Calculations on Li2FeO2 in P-3m1 with vdW-DF yield an average volume per atom of 9.3 Å^3/atom.

Experiment gives As (R-3m) a volume of 21.53 Å³/atom (diffraction). Calculations on simple cubic arsenic with LAK yield an average volume per atom of 20.5 Å^3/atom.